GGA-PBE run on TiTaSi₂ (space group R3̄m), Zr_Ta center, with 25% zirconium finished: DOS near EF (about ±0.4 eV) = 0.518 states/eV per atom
r2SCAN+D3(BJ) run on BiSbSeTe₂ (space group P2/m), atomically thin sheet, thickness 1 layer finished: electron effective mass = 0.11 m₀
PBEsol+D3 run on GaAl₂N₃ (space group Cm), Hg_Al center (site 4 of 4), 1 of 12 replaced finished: computed max. energy gap near EF = 2.439 eV, computed ε(lowest unoccupied) − ε(highest occupied) = 0.000 eV; vs experiment: GaAl2N3 (alloy, P63mc): band gap = 4.87 eV (film, optical transmittance and reflectance)
GGA-PBEsol run on pyrite-type NiS2 (space group Pa-3), (001) surface, 8.3 Å film finished: mean nearest-neighbour distance = 2.149 Å, z_max − z_min of the slab's atomic positions = 6.835 Å, separation of the closest pair of atoms = 2.082 Å
PBE0@PBE run on SnPtS₄ (space group C2/m), atomically thin sheet, 2L finished: computed energy gap = 2.49 eV
LDA run on Pd₃In (space group Pm3̄m), (111)-oriented surface, 9.1 Å slab finished: work function φ = 5.11 eV
LDA run on Mg2ZnCd3O6 (space group Cm) finished: mean interatomic distance between zinc and its 4 nearest neighbouring atoms = 1.953 Å, mean interatomic distance between cadmium and its 4 nearest neighbouring atoms = 2.169 Å
GGA-PBE run on Cu2InAlO4 (space group C2/m), (010) surface, 6.2 Å film finished: mean nearest-neighbour distance = 1.877 Å, z_max − z_min of the slab's atomic positions = 4.812 Å, separation of the closest pair of atoms = 1.773 Å
GGA-PBEsol run on ordered Sn₀.₂₅Ge₀.₂₅Si₀.₅O₂ (space group P1) (remark: doubtful) finished: lattice constant a = 4.998 Å, mean interatomic distance between germanium and its 4 nearest neighbouring atoms = 1.767 Å
r²SCAN run on WCrSi₄ (space group C2/m), (110)-oriented surface, 11.6 Å slab (remark: doubtful) finished: work function φ = 5.06 eV
r²SCAN run on Ta₂VB₆ (space group R3̄m), neutral Va_V center, calculated in a cell of 36 atoms finished: DOS near EF (about ±0.4 eV) = 0.317 states/eV per atom
GGA-PBEsol run on IrO₂ (space group Cmmm), +1% biaxial strain in the (110) plane finished: lattice constant a = 6.294 Å, b = 6.406 Å, lattice parameter c = 3.197 Å